According to hybrid DFT (HSE06), W2N (P42/mnm) (on the lattice of Ti2N) has a calculated band gap of 0.00 eV.
At the DFT (r2SCAN) level, Ti₅N₄ (I4/m) shows a density of states within about 0.2 eV of the Fermi level of 0.537 states/eV per atom.
At the AM05 level, NbMn₂Ga (Fm-3m) (FM spin arrangement) (remark: doubtful: it includes the strain energy of another functional's geometry) shows an energy of formation of -0.23 eV per atom.
According to DFT-PBEsol, Ca4P2HBr (R-3m) has a bulk modulus of 34 GPa.
According to WC, CdZn₃Se₂Te₂ (Pmm2) has a calculated smallest direct gap of 0.668 eV.
At the rev-vdW-DF2 level, NiPS3 (C2/m) shows a hole mass (harmonic mean over directions) of 0.760 m_e and a largest spin moment on one atom of 1.038 μB. Experiment gives it an ordered moment of 1.05 μB (monoclinic layered honeycomb, for Ni, quoted from earlier experiment).
At the DFT-PBEsol level, CrOF2 (P4/mmm) (remark: not the ground state) shows a net moment of 0.50 μB per atom.
At the hybrid DFT (HSE06) level, Gd₂O₃ (P6₃/mmc) shows a volume of 16.0 Å³ per atom. As measured, Gd2O3 (Ia-3) has a volume of 15.70 Å³/atom (diffraction).
At the RPA@r2SCAN level, WMoSe₄ (Cmm2) shows an energy of formation of -0.67 eV per atom.
According to DFT (r2SCAN), SbNi8CuSn2 (P3m1) has a density of states within about 0.4 eV of the Fermi level of 0.679 states/eV per atom.
According to DFT (r2SCAN), Ca₂CdPt₄Ge₃ (P-4m2) has a density of states within about 0.2 eV of the Fermi level of 0.473 states/eV per atom.
According to DFT-PBEsol, SnSiO₄ (P312) ((0001) plane strained biaxially by +3%) has a volume of 20.4 Å³ per atom.
At the DFT-PBEsol level, CsRbSrH₄ (Cmcm) (with the lattice vectors of CsRbCaH₄) shows a shear modulus (Hill average) of 12.30 GPa, a Young's modulus (Hill average) of 31.79 GPa, a Poisson's ratio (Hill average) of 0.292, a longitudinal speed of sound in a polycrystal of 3.497 km/s and a transverse speed of sound in a polycrystal of 1.894 km/s.
According to hybrid DFT (HSE06), Mg₄Hg₂STe₅ (P3m1) has a calculated band gap of 0.00 eV.
At the TPSSh level, SnSc₂Se₄ (R-3m) shows a calculated smallest direct gap of 1.568 eV.
At the hybrid DFT (HSE06) level, ε-FeSi shows a Poisson's ratio (Hill average) of 0.209, a longitudinal speed of sound in a polycrystal of 8.736 km/s, a transverse speed of sound in a polycrystal of 5.296 km/s and an elastic Debye temperature of 795.3 K. Measurements on it find a Debye temperature of 680 K (single crystal, from elastic constants, from measured low-temperature elastic constants).